Calculated properties

Formula & Symmetry & lab value & Method & Atomic volume [Å³/atom] \\
\hline
MgAg3Zn8 intermetallic & P3m1 & - & DFT (r2SCAN) & 15 \\
BaScGa intermetallic & P4/nmm & - & DFT (r2SCAN) & 31 \\
SrCdAsI & R-3m & - & r²SCAN+rVV10 & 32 \\
LaPd7Cu5 intermetallic & Imm2 & - & DFT (r2SCAN) & 15 \\
KPuTeS & R3m & - & r²SCAN+rVV10 & 31 \\
FePdTeO6 & C2 & - & r²SCAN+U & 11 \\
Rb4AuH2F & P2/m & - & r²SCAN+rVV10 & 29 \\
HfPt4Zn2In intermetallic & P4/mmm & - & DFT (r2SCAN) & 16 \\
Y2NiAg intermetallic & Amm2 & - & DFT (r2SCAN) & 22 \\
calcium gallium silicide Ca3Ga2Si & Pnma & - & DFT (r2SCAN) & 26 \\
Ba2La2Ge4O13 & C2/c & - & DFT (r2SCAN) & 15 \\
Ta2NbMn3 intermetallic & P4/mmm & - & DFT (r2SCAN) & 14 \\
Fr4CmO4 & C2/m & - & r²SCAN+rVV10 & 26 \\
Pd2ZrGa & Fm-3m & - & DFT (r2SCAN) & 16 \\
barium uranium hafnium oxide Ba3UHf2O9 & P-3m1 & - & r²SCAN+U & 16 \\
C7H12Cl6N6O6 & C2 & volume = 12.30 Å³/atom (295 K, diffraction) & r²SCAN+rVV10 & 12 \\